| Formula | Symmetry | Case | measured | Theory | Remark | Result |
|---|---|---|---|---|---|---|
| HfZr<sub>2</sub>TiO<sub>8</sub> | P-42m | - | - | HSE03 | - | theoretical widest band gap in the vicinity of the Fermi level 4.776 eV; theoretical gap between the highest occupied and lowest unoccupied levels 4.776 eV |
| rutile GeO2 | P42/mnm | - | band gap 4.68 eV (rutile) | HSE06@PBE | - | theoretical widest band gap in the vicinity of the Fermi level 3.429 eV; theoretical gap between the highest occupied and lowest unoccupied levels 3.429 eV |
| YAl<sub>2</sub>N<sub>3</sub> | Cmc2<sub>1</sub> | Zn<sub>Al</sub>, 25% Zn doping | - | DFT (r2SCAN) | - | theoretical widest band gap in the vicinity of the Fermi level 2.340 eV; theoretical gap between the highest occupied and lowest unoccupied levels 0.000 eV |
| WMoS<sub>3</sub>Se | P3m1 | Bi<sub>S</sub> (site 2 of 3), 8.33% Bi doping | - | PBE+D3(BJ) | doubtful: the moment doesn't fit the electron count, so bands are partly filled on this k-mesh | theoretical widest band gap in the vicinity of the Fermi level 0.575 eV; theoretical gap between the highest occupied and lowest unoccupied levels 0.000 eV |
| Sn3S5Se | P3m1 | neutral Se-on-S antisite (site 1 of 5), 36-atom cell | - | HSE06@PBE | - | theoretical widest band gap in the vicinity of the Fermi level 1.446 eV; theoretical gap between the highest occupied and lowest unoccupied levels 1.446 eV |
| Rb₃CuO₂ | P2₁/c | K at the Rb position (site 2 of 3), 1 out of 12 | - | hybrid DFT (HSE06) | - | theoretical widest band gap in the vicinity of the Fermi level 3.177 eV; theoretical gap between the highest occupied and lowest unoccupied levels 3.177 eV |
| Na3Cl2I | P-3m1 | Se substituting for I, 1 in 4 | - | PBEsol0 | - | theoretical widest band gap in the vicinity of the Fermi level 2.842 eV; theoretical gap between the highest occupied and lowest unoccupied levels 0.000 eV; maximum site-projected spin moment 0.487 Bohr magnetons |
| 3R-copper gallium oxide | - | neutral Vac<sub>Ga</sub>, 28-atom supercell | undoped CuGaO2 (R-3m): band gap 2.55 eV (powder, optical absorption) | B3LYP | - | theoretical widest band gap in the vicinity of the Fermi level 1.496 eV; theoretical gap between the highest occupied and lowest unoccupied levels 0.000 eV; net spin magnetisation per cell 3 Bohr magnetons; maximum site-projected spin moment 0.435 Bohr magnetons |
| GaAl5P6 | P1 | - | - | WC | - | theoretical widest band gap in the vicinity of the Fermi level 1.440 eV; theoretical gap between the highest occupied and lowest unoccupied levels 1.440 eV |
| lithium metasilicate | Cmc2<sub>1</sub> | - | - | PBEsol+D3(BJ) | - | theoretical widest band gap in the vicinity of the Fermi level 5.269 eV; theoretical gap between the highest occupied and lowest unoccupied levels 5.269 eV |
| barium selenide | I4/mmm | neutral Vac<sub>Se</sub>, -0.75% biaxial strain in the (001) plane, 32-atom supercell | undoped BaSe (cubic): band gap 3.6 eV (70 K, direct) | HSE03 | - | theoretical widest band gap in the vicinity of the Fermi level 1.356 eV; theoretical gap between the highest occupied and lowest unoccupied levels 0.000 eV; maximum site-projected spin moment 0.042 Bohr magnetons |
| MgZn<sub>3</sub>O<sub>4</sub> | P3m1 | - | Mg0.25Zn0.75O (alloy, wurtzite, P63mc): band gap 3.8 eV (film, 300 K, optical absorption) | hybrid DFT (HSE06) | - | theoretical widest band gap in the vicinity of the Fermi level 2.913 eV; theoretical gap between the highest occupied and lowest unoccupied levels 2.913 eV |
| GeSb2Se2Te2 | R3m | neutral Sb vacancy (next to 6 Se), 28-atom cell | - | DFT (r2SCAN) | - | theoretical widest band gap in the vicinity of the Fermi level 0.385 eV; theoretical gap between the highest occupied and lowest unoccupied levels 0.000 eV |
| HfZrGe<sub>2</sub>O<sub>8</sub> | I-4 | neutral Vac<sub>O</sub> (site 2 of 2), 24-atom supercell | - | DFT-PBEsol | - | theoretical widest band gap in the vicinity of the Fermi level 2.559 eV; theoretical gap between the highest occupied and lowest unoccupied levels 2.559 eV |
| GaTeCl | - | Sn<sub>Ga</sub> in a sheet, 1 of 12 replaced | - | DFT (r2SCAN) | - | theoretical widest band gap in the vicinity of the Fermi level 1.126 eV; theoretical gap between the highest occupied and lowest unoccupied levels 0.609 eV |
| YGaAl<sub>4</sub>N<sub>6</sub> | Cm | neutral Ga<sub>Al</sub> (site 4 of 4), 36-atom supercell | - | PBE0@PBE | - | theoretical widest band gap in the vicinity of the Fermi level 4.645 eV; theoretical gap between the highest occupied and lowest unoccupied levels 4.645 eV |